## monoclinic LiSm2FeO6 (space group P21/c)
r²SCAN+U results
G: 72 GPa
Young's modulus E: 180 GPa

## tetragonal CdBeTe2 (space group I-42d)
G0W0 from r²SCAN (with r²SCAN's spin-orbit coupling added) results
calculated min. direct gap (G0W0, incl. SOC): 2.77 eV
calculated energy difference between the lowest direct and fundamental quasiparticle gaps (G₀W₀ including spin–orbit coupling): 0.00 eV

## rhombohedral MgGaPSe (space group R3m)
r²SCAN+rVV10 results
net spin moment: 0.00 μ_B/atom

## trigonal Ga4Rh2O9 (space group P-3c1)
r2SCAN meta-GGA results
V/N: 10.0 Å³ per atom

## tetragonal Sr2GaNbO6 (space group I4/m), start: r²SCAN
GW (G0W0 from r²SCAN) results
calculated bandgap: 5.46 eV
experiment: band gap = 3.8 eV (powder, diffuse reflectance)

## rhombohedral Ca5Cu2Ga2As4S2 (space group R-3m), elements: metals
r²SCAN+rVV10 results
remark: another defect is cheaper
lowest E_f (antisite pair): 2.58 eV

## tetragonal KCu2AsS4 (space group I-42m)
r²SCAN+rVV10 results
V/N: 20.5 Å³ per atom

## tetragonal NdAuTe (space group P4/nmm)
r²SCAN+rVV10 results
remark: 4f levels left out
calculated bandgap: 0.00 eV

## tetragonal Ca3YCu3O6Cl2 (space group I4mm)
r²SCAN+rVV10 results
crystallographic density D_x: 4.64 g cm⁻³
formation energy with respect to competing phases: 58 meV atom⁻¹
cohesive energy of the solid: 5.20 eV/atom
DOS at the Fermi level: 0.11 per eV per atom

## Ba3Au(PF6)8 (space group Fmm2)
r2SCAN meta-GGA results
V/N: 14.6 Å³ per atom

## tetragonal Zr5CuHg4 (space group P4/n)
r2SCAN meta-GGA results
net spin moment: 0.00 μ_B/atom

## orthorhombic ordered IrGe0.5Si0.5 (space group Pmn21)
r2SCAN meta-GGA results
incompressibility: 201 GPa

## tetragonal LiCu2Se2(1 0 0) surface (space group P-421m)
r2SCAN meta-GGA results
electron work function: 4.41 eV

## orthorhombic Sr2CaNiCu2 (space group Cmcm)
r2SCAN meta-GGA results
G: 18 GPa
Young's modulus E: 46 GPa

## rhombohedral HgSn7Se14 (space group R-3)
r²SCAN+rVV10 results
formation energy per atom: -0.41 eV/atom

## orthorhombic Y2W3O12 (space group Pbcn)
r2SCAN meta-GGA results
G: 17 GPa
Young's modulus E: 44 GPa

## orthorhombic ZnPtV2O8 (space group Pnnm)
r²SCAN+U results
incompressibility: 92 GPa

## HfSb2 (space group C2/m)
a learned potential, on a structure that the potential relaxed and DFT didn't results
volume after relaxation with a machine-learning interatomic potential instead of DFT: 24.05 Å³ per atom
formation energy from a machine-learning potential on its own relaxed structure without DFT relaxation: -0.416 eV/atom
MLIP energy above competing phases (MLIP-relaxed structure, no DFT relaxation): 142 meV atom⁻¹
experiment: HfSb2 (Pnnm): volume = 24.00 Å³/atom (diffraction)

## tetragonal LiSr2TcO6 (space group I4/m)
r2SCAN meta-GGA results
G: 41 GPa
Young's modulus E: 109 GPa

## Li3Ta8Ir8Al3Sn5 (space group Pmm2)
r2SCAN meta-GGA results
calculated bandgap: 0.83 eV

## tetragonal TlInSb2 (space group I-42d)
r²SCAN+rVV10 results
crystallographic density D_x: 6.53 g cm⁻³
formation energy with respect to competing phases: 80 meV atom⁻¹
cohesive energy of the solid: 2.66 eV/atom
DOS at the Fermi level: 0.01 per eV per atom

## MgHfBr6 (space group P-31c)
HSE06 hybrid DFT results
calculated bandgap: 4.30 eV

## cubic U3Cu3Sn4 (space group I-43d)
r2SCAN meta-GGA results
crystallographic density D_x: 10.31 g cm⁻³
formation energy with respect to competing phases: -17 meV atom⁻¹
cohesive energy of the solid: 4.36 eV/atom
DOS at the Fermi level: 0.67 per eV per atom

## cubic Ca3SnS4(1 1 0) surface (space group Pm-3m)
r2SCAN meta-GGA results
specific surface energy: 0.56 J m-2

## rhombohedral Ba6MnNb4O18 (space group R-3m)
r2SCAN meta-GGA results
V/N: 13.9 Å³ per atom

## In18WN20 (space group P21/m)
r2SCAN meta-GGA results
incompressibility: 125 GPa

## (NS2)(AsF6) (space group C2/m), (11-1) surface
r2SCAN meta-GGA results
remark: on (11−1), next to S
H2 dissociation barrier starting from the gas-phase molecule at the r2SCAN level: 0.96 eV
r2SCAN energy of H2 fragments coadsorbed on neighboring sites: -0.49 eV
r2SCAN transition-state energy for H2 dissociation: 0.96 eV

## Li2ZnMo2O8 (space group R3)
r²SCAN+U results
net spin moment: 0.00 μ_B/atom

## monoclinic Hf5Ti2N8 (space group C2/m)
r2SCAN meta-GGA results
crystallographic density D_x: 10.54 g cm⁻³
formation energy with respect to competing phases: 11 meV atom⁻¹
cohesive energy of the solid: 7.20 eV/atom
DOS at the Fermi level: 0.24 per eV per atom

## monoclinic BaAgPO4 (space group P21/c)
r2SCAN meta-GGA results
G: 24 GPa
Young's modulus E: 63 GPa

## Be2TiO4 (space group R-3)
HSE06 hybrid DFT results
calculated bandgap: 5.55 eV

## rhombohedral MnTa(PO4)3 (space group R-3)
r²SCAN+U results
G: 53 GPa
Young's modulus E: 124 GPa